At the r2SCAN level, Cu2S (space group Pn-3m) shows a hole mass (harmonic mean over directions) of 0.566 m_e, a shear modulus (Hill average) of 1.78 GPa, a Young's modulus (Hill average) of 5.29 GPa, an elastic constant C11 of 74.58 GPa and an elastic constant C12 of 70.96 GPa. As measured, Cu2S (phase not stated) has a hole mass of 0.7 m_e (300 K).
At the PBE+D3(BJ) level, CdZnCl4 (space group C2/m) (+2.4% biaxial strain in the (100) plane) shows an energy relative to the unstrained cell of 5.899 meV/atom and a mean in-plane stress, positive in tension of 1.835 GPa.
According to HSE06, cubic SrTiO₃ (Pm-3m starting model) has a calculated band gap of 3.34 eV. In the lab, SrTiO3 (Pm-3m) shows a band gap of 3.25 eV (perovskite, indirect).
According to SevenNet-l3i5 (machine-learned potential), Sn2Si7C (space group P1) (+2.4% biaxial strain in the (001) plane) (remark: doubtful: it relaxed to a cell whose proportions differ from the given one's by over 8%) has an energy relative to the unstrained cell of 7.563 meV/atom and a mean in-plane stress, positive in tension of 2.433 GPa.
At the PBE level, Mo₂N (space group R3̄m, rhombohedral) shows a density of states within about 0.2 eV of the Fermi level of 0.585 states/eV per atom and a mean Fermi velocity of 3.979 10⁵ m/s.
According to PBEsol, rock-salt NaI (remark: without LO-TO splitting) has a highest zone-center phonon of 121 cm⁻¹. When NaI (Fm-3m) is measured, the highest zone-centre phonon is 115 cm⁻¹ (film, far-infrared transmission).
According to PBEsol, MnSO4 (space group Cmcm) has a hole mass (harmonic mean over directions) of 1.228 m_e and a largest spin moment on one atom of 4.520 μB. Measurements on it find an ordered moment of 4.8 μB (orthorhombic, for Mn, 4.2 K).
At the PBE level, Zr3GeO8 (space group I-42m) (-0.5% uniaxial strain along [100]) shows a lattice constant c of 10.57 Å, a density of 5.886 g/cm³, a mean distance to the nearest neighbour of 1.960 Å, a shortest distance from Zr to its first shell of neighbours of 2.049 Å and a longest distance from Zr to its first shell of neighbours of 2.227 Å. When unstrained Zr3GeO8 (I-42m) is measured, a = 5.005, c = 10.55 Å (neutron diffraction).